DFT results

1. orthorhombic antimony(III) oxide fluoride (SbOF) (P212121): HSE06 calculated E_gap 4.8 eV
2. monoclinic Sr2GeI2 (P21/m): HSE06 calculated E_gap 0.6 eV
3. tetragonal CuZnAuGeTe4 (I-4): HSE06+D3 calculated E_gap 0.7 eV
4. ZrSe2 (R-3m): HSE06 calculated E_gap 0.9 eV; vs experiment: ZrSe2 (P-3m1): band gap = 1.18 eV
5. γ-germanium monotelluride: HSE06 calculated E_gap 0.6 eV; vs experiment: GeTe (amorphous): optical gap = 0.5 eV (300 K, photon energy where absorption coefficient is 100 cm-1, optical absorption)
6. Pb7Mn2Si6O21 (P-1): HSE06 calculated E_gap 3.8 eV
7. trigonal CsKSn2Sb2 (P3m1): HSE06 calculated E_gap 0.7 eV
8. orthorhombic Mg2CdZn2Se5 (Imm2): HSE06 calculated E_gap 2.5 eV
9. C12H10 (P21/c): HSE06+D3 calculated E_gap 4.2 eV
10. CsInTe2 (C2/c): r2SCAN+rVV10 calculated E_gap 1.8 eV; vs experiment: CsInTe2 (I4/mcm): band gap = 2.16 eV
11. alpha-SrCN2 (Pnma): HSEsol calculated E_gap 4.8 eV
12. triclinic GaAlH4SeSBrCl5 (P1): HSE06 calculated E_gap 5.2 eV
13. zincblende aluminium phosphide: HSE06+D3 calculated E_gap 2.2 eV; vs experiment: band gap = 2.45 eV (zincblende, 298 K, indirect)
14. triclinic YAc3Be4O10 (P1): r2SCAN calculated E_gap 5.0 eV
15. trigonal TlAlW2O8 (P-3m1): HSE06 calculated E_gap 5.9 eV
16. LiBiSe2 (Fd-3m): HSE06 calculated E_gap 2.1 eV
17. monoclinic PtIrTeSe3 (P2/m): HSE06 calculated E_gap 0.2 eV
18. CoSbTe (P213): r2SCAN calculated E_gap 0.5 eV
19. monoclinic Sc3TiRh4AsTe3 (Pm): r2SCAN+rVV10 calculated E_gap 0.0 eV
20. Sr2AlSbO6 (Fm-3m): HSE06 calculated E_gap 4.2 eV
21. Rb2WO2F4 (P21/m): HSE06 calculated E_gap 5.8 eV
22. rhombohedral Ga2TeSe (R3m): DD-RSH-CAM with spin-orbit coupling calculated E_gap 1.4 eV; vs experiment: GaTe0.5Se0.5 (alloy, monoclinic, C2/m): band gap = 1.8 eV (nanostructure, photoluminescence)
23. tetragonal Hf4NbTe2 (I4/mmm): r2SCAN+rVV10 calculated E_gap 0.0 eV
24. ZnGa2GeAs4 (I-42m): r2SCAN calculated E_gap 0.8 eV